First-principles data

formula & space group & case & method & remark & result & experiment \\
\hline
4H-SiC & - & +4.5% (0001) biaxial strain & PBEsol & without LO-TO splitting & top zone-centre optical mode 869 1/cm & unstrained SiC (3-layer polytype, F-43m): highest zone-centre phonon 795 cm⁻¹ (Raman) \\
HfTaN$_2$ & P$\bar{6}$m2 & - & PBE & - & volume per atom 11.0 Å^3/atom & - \\
Nb$_2$Si$_3$C$_5$ & P3m1 & constrained to the Ti$_2$Si$_3$C$_5$ lattice & PBE & - & mean density of states in a window of roughly ±0.2 eV centred on E$_F$ 0.340 states/eV per atom & - \\
ordered Ga$_{0.6}$Al$_{0.4}$N & Imm2 & - & PBEsol & - & volume per atom 11.0 Å^3/atom & - \\